According to HSE06, the neutral nitrogen vacancy (V<sub>N</sub>) in cubic LiSr<sub>4</sub>B<sub>3</sub>N<sub>6</sub> (space group Im-3m, #229) (supercell size: 28 atoms, reference: pure elements) (remark: doubtful: it includes the strain energy of another functional's geometry) has a formation enthalpy of 4.03 eV. At the r2SCAN level, a (110) slab of tetragonal Ti<sub>2</sub>CrRh (space group P4/mmm, #123) (8.5 Å thick film) shows a theoretical band gap of 0.00 eV. At the r2SCAN level, a neutral silicon-on-platinum antisite defect (Si<sub>Pt</sub>) (4-fold site) in tetragonal Y<sub>2</sub>MnPt<sub>3</sub>Si<sub>4</sub> (space group P-4m2, #115) (supercell size: 30 atoms, reference: pure elements) shows a formation enthalpy of 0.10 eV. At the PBEsol level, the (100) surface of Pb3SnSe4 (space group I4/mmm) (9.1 Å film) shows a valence band maximum below the vacuum level of 4.15 eV. According to r2SCAN, Ba2AlSnAs (space group P21/m) has a cell parameter a of 8.068 Å, a b-axis length of 4.640 Å, a cell parameter along the c axis of 10.21 Å, a density of 4.508 g/cm3, a mean NN distance of 2.779 Å and a conventional-cell β of 107.4 degrees. At the r²SCAN+D3(BJ) level, Sc2Bi2Sb2Te9 (space group Cm) shows a cell parameter a of 21.08 Å, a b-axis length of 4.234 Å, a cell parameter along the c axis of 14.43 Å, a density of 6.394 g/cm3, a mean NN distance of 2.938 Å and a conventional-cell β of 130.0 degrees. At the r²SCAN+SOC level, Hf6GaP2 (space group P-62m) shows a density of electronic states g(E) within roughly 0.2 eV on either side of the Fermi level of 0.254 states/eV per atom. According to optPBE-vdW, a neutral F interstitial in CaIn2SnO6 (space group R3) (30-atom cell) has a total spin magnetic moment of the cell of 0.985 Bohr magnetons and a max. atomic spin moment m<sub>s</sub> of 0.182 Bohr magnetons. At the PBE0 level, scheelite-type ScVO4 (space group I41/a) shows a theoretical widest band gap in the vicinity of the Fermi level of 4.751 eV and a theoretical energy gap between occupied and unoccupied states of 4.751 eV. In experiments on ScVO4 (I41/amd), the optical gap is 3.49 eV (77 K, lowest band of the luminescence excitation spectrum). At the HSE06 level, the neutral tungsten vacancy (V<sub>W</sub>) in cubic WN (tungsten mononitride) (space group Pm-3m, #221) (calculated in a cell of 48 atoms) shows a density of electronic states g(E) within roughly 0.4 eV on either side of the Fermi level of 0.202 states/eV per atom. At the r2SCAN level, orthorhombic LuScMn<sub>4</sub>C<sub>4</sub> (space group F222, #22) shows a density of 7.499 g/cm3, a mean NN distance of 1.988 Å, a cell parameter a of 6.202 Å, a b-axis length of 8.092 Å, a cell parameter along the c axis of 8.607 Å and a mean bond length at the Sc site for 10-fold coordination of 2.651 Å. According to PBEsol, a (11-20) slab of rhombohedral ZnNbF<sub>6</sub> (space group R-3, #148) (10.5 Å thick film) (remark: doubtful: the gap is so narrow that the bands may be crossed or inverted) has a theoretical E<sub>g</sub>^dir of 0.057 eV. At the PBEsol+DMFT level, a substitutional manganese impurity at the magnesium site (Mn<sub>Mg</sub>) in layered hexagonal MgMoN<sub>2</sub> (doped with 5.56% manganese) shows a max. long-lived d moment (PM state) of 4.589 Bohr magnetons and a largest instantaneous d-shell magnetic moment of 4.636 Bohr magnetons. At the PBEsol level, a substitutional platinum impurity at the iron site (Pt<sub>Fe</sub>) in rhombohedral LiLa<sub>2</sub>FeO<sub>6</sub> (space group R-3, #148) (1-in-4 replacement) (remark: not the ground state) shows a substitutional energy of 3.07 eV. According to r2SCAN, TiTaFeCo (space group F-43m) has an atomic volume of 13.8 Å^3/atom. According to HSE06, monoclinic La<sub>3</sub>PdZn (space group C2/m, #12) (remark: doubtful: it includes the strain energy of another functional's geometry) has a formation enthalpy of -0.48 eV per atom.